double perovskite Sr2MgReO6: calculated and measured properties

Lattice constant c: calculated: r2SCAN 7.96 Å | lab: 7.941 Å (tetragonal ordered double perovskite, 300 K, synchrotron powder x-ray diffraction)
Curie-Weiss temperature: calculated: r2SCAN 369 K | lab: -426 K (double perovskite)
Lattice constant a: calculated: r2SCAN 5.56 Å | lab: 5.578 Å (tetragonal ordered double perovskite, 300 K, synchrotron powder x-ray diffraction)